Computed values

| Compound | Space group | System | Theory | Remark | Result | expt. |
|---|---|---|---|---|---|---|
| monoclinic yttrium scandium gallium nitride YScGa2N4 | Cm, No. 8 | - | HSE06 | - | calculated direct gap Eg,dir 2.396 eV | - |
| tetragonal ordered Sc0.5Al0.5N | P4/mmm, No. 123 | - | PBE | doubtful | lowest optical-branch frequency at the BZ center (negative for an imaginary mode) 152.3 1/cm; ε∞ (isotropic average) 9.135; mean long-wavelength refractive index 3.022 | - |
| monoclinic Ge2Sn3SiN8 | Pm, No. 6 | (100)-plane biaxial strain: +0.75% | PBE | - | energy difference ΔE with respect to the unstrained lattice 1.129 meV/atom; mean biaxial stress (tension positive) 1.791 GPa | - |
| beta-PdH | - | (001)-plane biaxial strain: +0.8% | WC | - | density of states within about 0.2 eV of the Fermi energy 0.236 states/eV per atom; Fermi-surface average of vF 7.677 10⁵ m/s; energy difference ΔE with respect to the unstrained lattice 0.428 meV/atom; mean biaxial stress (tension positive) 0.967 GPa | - |
| rhombohedral ruthenium bismuth iron oxide RuBiFe2O6 | R3, No. 146 | - | LDA | - | net spin moment 0.09 μB per atom | - |
| monoclinic ordered In0.6Ga0.4N | Cm, No. 8 | -0.75% uniaxial deformation along [010] | PBEsol | - | energy difference ΔE with respect to the unstrained lattice 0.461 meV/atom; σ (uniaxial, tension positive) -1.373 GPa | - |
| orthorhombic CuGaAsBr | I212121, No. 24 | +3.38% shear, axes [100] and [010] | MACE-MPA-0 (machine-learned potential) | - | energy difference ΔE with respect to the unstrained lattice 1.831 meV/atom; shear stress 0.702 GPa | - |
| Pd3P | I-4 | - | LDA | - | unit-cell edge length a 9.679 Å; length of lattice vector c 4.682 Å; ρ_calc 10.61 g/cm³; mean nearest-neighbour (NN) spacing 2.381 Å | Pd3P (Pnma): density 10.275 g/cm³ (x-ray) |
| rhombohedral ordered Mg0.6Zn0.4O | R-3m, No. 166 | +1.5% uniaxial deformation along [0001] | PBE | - | average volume per atom 9.9 Å³ per atom | - |
| rhombohedral sodium copper chloride NaCuCl2 | R-3m, No. 166 | - | LDA | - | CBM effective mass 0.31 m_0 | - |
| cubic platinum cobalt boride Pt2Co21B6 | Fm-3m, No. 225 | - | rSCAN | - | density of states within about 0.4 eV of the Fermi energy 0.948 states/eV per atom; spin polarization near the Fermi level -63.95 %; largest atomic spin magnetic moment 2.022 μ_B | - |
| orthorhombic ZrSi2O6 | C222, No. 21 | - | PBE | - | average volume per atom 17.4 Å³ per atom | - |
| hexagonal close-packed Zr | - | - | PET-OMat-S (machine-learned potential) | - | average volume per atom 23.4 Å³ per atom | volume 23.28 Å³/atom (diffraction) |
| tetragonal strontium ruthenium zirconium oxide Sr2RuZrO6 | P4/mmm, No. 123 | - | MACE-MPA-0 (machine-learned potential) | - | bulk modulus B 156 GPa | - |
| MgHgBe3S5 | R3m | - | PET-OMat-S (machine-learned potential) | - | arithmetic mean of the Voigt and Reuss shear moduli 35.62 GPa; E_Hill 91.07 GPa; νH 0.279; polycrystalline longitudinal sound velocity 5.564 km/s; isotropic aggregate VS 3.083 km/s; Debye temperature from elastic constants 388.2 K | - |
| rhombohedral intermetallic AlNi2Cu2 | R-3m, No. 166 | - | EAM (force field) | doubtful: it relaxed to a cell whose proportions differ from the given one's by over 8% | single-crystal elastic constant C44 30.92 GPa; νH 0.313; polycrystalline longitudinal sound velocity 4.432 km/s; isotropic aggregate VS 2.313 km/s; Debye temperature from elastic constants 334.3 K | - |
| tetragonal ordered Ge0.125Si0.875 | P-4m2, No. 115 | (001)-plane biaxial strain: -2% | GFN1-xTB (tight binding) | - | energy difference ΔE with respect to the unstrained lattice 7.457 meV/atom; mean biaxial stress (tension positive) -2.752 GPa | - |
| W3S5Se | - | 2D sheet, +2.25% uniaxial strain along the shortest lattice vector | PBE | doubtful | electron affinity 3.86 eV | - |
| triclinic Sc8InGaAl2N12 | P-1, No. 2 | biaxially strained by -4.5% in the (001) plane, cell otherwise fixed | PBE | - | mean nearest-neighbour (NN) spacing 2.121 Å; shortest center-to-vertex distance in the Ga coordination polyhedron 2.104 Å; maximum first-shell bond length around gallium 2.134 Å | - |
| orthorhombic Mg3PAs | Cmme, No. 67 | uniaxial [001] strain of +2.4%, laterally clamped | HSE06 | - | calculated band gap Eg 1.07 eV | - |
| TaNbN2 | P-6 | - | PBEsol | - | unit-cell edge length a 5.189 Å; length of lattice vector c 5.789 Å; ρ_calc 11.14 g/cm³; mean nearest-neighbour (NN) spacing 2.073 Å | - |
| W3Mo2Si10 | Fmmm | +1.5% uniaxial strain along [100] | r2SCAN | - | density of states within about 0.4 eV of the Fermi energy 0.094 states/eV per atom | - |
| MoO3-II | P21/m, No. 11 | - | SCAN | doubtful: it includes the strain energy of another functional's geometry | formation energy per atom -2.10 eV/atom | MoO3 (Pnma): formation enthalpy -755 kJ/mol (298 K) |
| K3CuCr2O8 | P-3m1 | - | r2SCAN | doubtful: it includes the strain energy of another functional's geometry | formation energy per atom -1.91 eV/atom | - |